Calculated properties

Measurements on Ni2SiO4 (Pnma) find an ordered moment of 2.08 μB (for Ni, 2 K, neutron powder diffraction). HSE06 gives Ni₂SiO₄ spinel a theoretical widest gap near the Fermi level of 4.652 eV, a theoretical gap between filled and empty levels of 4.652 eV and a largest spin moment on one atom of 1.742 μB. GAM gives the (100) facet of cobalt vanadium sulfide CoVS₃ in P2₁/m, no. 11 (5.8 Å slab) a work function of 5.62 eV.